In2IrO6 (space group Pnnm)
functional: PBEsol
Debye temperature from elastic constants: 332.3 K

LaPdGa (space group P-62m), (10-10) surface, 18.6 Å film
functional: r2SCAN+rVV10+SOC
calculated bandgap: 0.00 eV

Sn3TiS8 (space group P2/m), two-dimensional structure, 1 layer
functional: r2SCAN+D3(BJ)
electron effective mass m*: 0.45 m₀

TaScMg2O6 (space group R3), titanium dopant on a scandium site, 1 in 4
functional: HSE06
cell spin magnetic moment: 1 μB
largest local magnetic moment (spin contribution): 0.880 μB

SnNiMn(11-20) (space group P6_3/mmc), 6.5 Å film
functional: PBEsol
WF: 4.62 eV

BiIrS(100) (space group Pca2_1), 12.3 Å film
functional: rVV10
remark: doubtful: it includes the strain energy of another functional's geometry
E_surf: 1.13 J m-2

Co12W2TaTi (space group Amm2), hafnium dopant on a tungsten site (site 1 of 2), 1 in 4
functional: SOGGA11
density of states within about 0.4 eV of the Fermi energy: 1.095 states/eV per atom

CuSe2 (space group P63/mmc), (11-20) surface, 9.5 Å film
functional: r2SCAN+rVV10
WF: 5.28 eV

ordered Ca4As2.5P0.5 (space group I-4), neutral calcium vacancy (site 2 of 2), 28-atom cell, from the pure elements
functional: HSE06
remark: doubtful: it includes the strain energy of another functional's geometry
E_f: 1.81 eV

TaZrScO6 (space group P4_2nm)
functional: TM
remark: doubtful: it includes the strain energy of another functional's geometry
heat of formation: -3.31 eV per atom

InAu2Pd(100) (space group I-4m2), 8.2 Å film
functional: r2SCAN
E_surf: 1.06 J m-2

Al2GaN3 (space group C2/m)
functional: DD-r2SCANH
calculated widest band gap in the vicinity of the Fermi level: 4.955 eV
calculated ε(lowest unoccupied) − ε(highest occupied): 4.955 eV
lab value: Al2GaN3 (alloy, P63mc): band gap = 4.87 eV (film, optical transmittance and reflectance)

BaPtTe (space group P63/mmc), (11-20) surface, 9.2 Å film
functional: WC
remark: doubtful: it includes the strain energy of another functional's geometry
E_surf: 0.62 J m-2

Cu2NiLa(001) (space group P-1), 18.0 Å film
functional: r2SCAN
density of states within about 0.2 eV of the Fermi energy: 0.567 states/eV per atom

Ta4Al5 (space group I4/mmm)
functional: SevenNet-l3i5 (machine-learned potential)
G_VRH: 36.64 GPa
VRH-averaged elastic modulus E: 101.8 GPa
elastic modulus C11: 204.1 GPa
elastic modulus C12: 101.3 GPa
elastic modulus C13: 145.5 GPa
elastic modulus C33: 183.6 GPa

NpP (space group Pm-3m)
functional: r2SCAN
remark: doubtful
elastic modulus C11: 132.7 GPa
elastic modulus C12: 51.58 GPa
elastic modulus C44: -25.30 GPa

NiFeMn2 (space group P4/mmm), ruthenium dopant on an iron site, 1 in 8
functional: PBEsol
substitution energy E_sub: 0.14 eV

A15 InNb3, gold dopant on a niobium site, 1 in 24
functional: HISS
density of states within about 0.4 eV of the Fermi energy: 0.723 states/eV per atom

RuW4Ta5, (110)-oriented film, about 9 Å thick
functional: r2SCAN
density of states within about 0.2 eV of the Fermi energy: 0.752 states/eV per atom

ordered MgSnP0.5As1.5 (space group C2), lead dopant on a tin site, 1 in 8
functional: r2SCAN
length of lattice vector a: 13.28 Å
cell parameter along the b axis: 6.074 Å
unit-cell parameter c: 6.036 Å
average distance from the dopant site to its 4 nearest neighbors: 2.682 Å
relative change in volume per atom: 0.687 %

CuPt5Co4 (space group P4/mmm)
functional: r2SCAN
calculated bandgap: 0.00 eV

D019 Ir3W
functional: r2SCAN+D3(BJ)-ATM
volume per atom: 14.4 Å^3/atom
lab value: volume = 14.35 Å³/atom (diffraction)

BaPt4In6 (space group I-42m), (001) surface, 10.0 Å film
functional: PBEsol
E_surf: 1.13 J m-2

Ru2CaAs2(100) (space group I4/mmm), 8.3 Å film
functional: r2SCAN
E_surf: 1.57 J m-2